Compound, Space group, System, Method, Remark, Result, experimental value
tetragonal Fe4Cd3Ge, #123, in the Fe4Al3Ge lattice, PBEsol, -, mean density of states in a window of roughly ±0.2 eV centred on EF 0.848 states/eV per atom; spin polarization near the Fermi level -53.57 %; G_VRH 98.12 GPa; Hill-averaged Young's modulus 268.9 GPa; C11 380.7 GPa; C12 325.7 GPa, -
cubic BaTlO3, #221, -, r2SCAN-L, -, mean density of states in a window of roughly ±0.2 eV centred on EF 0.463 states/eV per atom, -
monoclinic ZrTaW2C4, #12, at p = 1.5 GPa, PBEsol, -, mean density of states in a window of roughly ±0.2 eV centred on EF 0.243 states/eV per atom, -
cubic CuAl3, #221, -, PBEsol, -, mean density of states in a window of roughly ±0.2 eV centred on EF 0.368 states/eV per atom; mean Fermi speed 12.18 10⁵ m/s, -
trigonal Co2Ga3, #164, uniaxial strain ε = +1% along [0001], vdW-DF-cx, -, mean density of states in a window of roughly ±0.2 eV centred on EF 0.834 states/eV per atom, -
tetragonal AgZn5, #123, -, PBEsol, -, mean density of states in a window of roughly ±0.2 eV centred on EF 0.270 states/eV per atom; ΔE relative to P-62m 50.41 meV atom⁻¹, -
rock salt CdSe, -, -, PBEsol, -, mean density of states in a window of roughly ±0.2 eV centred on EF 0.312 states/eV per atom; mean Fermi speed 4.180 10⁵ m/s, -
SrAuAs, P-6m2, +2.4% biaxial strain in the (0001) plane, HSE06, -, mean density of states in a window of roughly ±0.2 eV centred on EF 0.082 states/eV per atom; strain energy 15.76 meV atom⁻¹; direction-averaged in-plane stress σip (positive for tension) 4.082 GPa, -
trigonal InAlNSb, #156, -, r2SCAN, -, mean density of states in a window of roughly ±0.2 eV centred on EF 0.190 states/eV per atom, -
Zr5TaGe4, P4/m, +2% biaxial strain in the (001) plane, rVV10, "doubtful: the k-mesh, or the interpolation on it, may be too coarse", mean density of states in a window of roughly ±0.2 eV centred on EF 0.658 states/eV per atom, -
rhombohedral PbZnSe2, #166, at p = 1.5 GPa, LDA, -, mean density of states in a window of roughly ±0.2 eV centred on EF 0.083 states/eV per atom, -
Pd3SeS5, R3, -1% biaxial strain in the (0001) plane, r2SCAN+D3(BJ), -, mean density of states in a window of roughly ±0.2 eV centred on EF 0.270 states/eV per atom; strain energy 1.832 meV atom⁻¹; direction-averaged in-plane stress σip (positive for tension) -1.760 GPa, -
NbMoPt6, P4/mmm, "-1.5% biaxial strain in the (001) plane, other dimensions held", LDA (VWN), -, mean density of states in a window of roughly ±0.2 eV centred on EF 1.426 states/eV per atom; maximum site-projected spin moment 0.001 Bohr magnetons, -
hexagonal Mg2LaSmCu4, #187, uniaxial strain ε = -0.5% along [0001], PBEsol+SOC, -, mean density of states in a window of roughly ±0.2 eV centred on EF 1.548 states/eV per atom; maximum site-projected spin moment 5.372 Bohr magnetons; maximum absolute local orbital moment 2.035 Bohr magnetons, -
La2Pd3CuSi4, P-4m2, -, PBEsol, doubtful, mean density of states in a window of roughly ±0.2 eV centred on EF 0.475 states/eV per atom, -
MgCrCl6, R-3, -, PBEsol, -, mean density of states in a window of roughly ±0.2 eV centred on EF 0.522 states/eV per atom; spin polarization near the Fermi level 99.90 %; maximum site-projected spin moment 2.194 Bohr magnetons, -
monoclinic Pb2SiGe2, #8, uniaxial strain ε = -1% along [100], PBEsol, "doubtful: the average over energy may be far from the value at the Fermi level itself, and can even change the other way", mean density of states in a window of roughly ±0.2 eV centred on EF 0.166 states/eV per atom, -
Ti3Sn, Cmcm, -, HISS, -, mean density of states in a window of roughly ±0.2 eV centred on EF 0.596 states/eV per atom, -
tetragonal ZrAgGe2, #129, -, WC, -, mean density of states in a window of roughly ±0.2 eV centred on EF 0.430 states/eV per atom, -
cubic Mn3Si, #225, uniaxial strain ε = +0.5% along [111], v2-sregTM, -, mean density of states in a window of roughly ±0.2 eV centred on EF 0.558 states/eV per atom; mean Fermi speed 2.439 10⁵ m/s; spin polarization near the Fermi level -60.11 %; maximum site-projected spin moment 1.473 Bohr magnetons, "unstrained Mn3Si (Fm-3m): ordered moment 1.72 μB (single crystal, for Mn, single-crystal neutron diffraction)"
ZrTiSe4, P2/m, -1% uniaxial strain along [010], vdW-DF3-opt2, -, mean density of states in a window of roughly ±0.2 eV centred on EF 0.226 states/eV per atom; strain energy 0.781 meV atom⁻¹; applied uniaxial stress (σ > 0 for tension) -1.027 GPa, -
L10 AuCu, P4/mmm, -, rev-vdW-DF2, -, mean density of states in a window of roughly ±0.2 eV centred on EF 0.299 states/eV per atom, -
TiBi, P63/mmc, started as P63/mmc, optB88-vdW, -, mean density of states in a window of roughly ±0.2 eV centred on EF 0.974 states/eV per atom, -
orthorhombic Ca3LaSe4, #65, -, PBEsol, -, mean density of states in a window of roughly ±0.2 eV centred on EF 0.262 states/eV per atom, -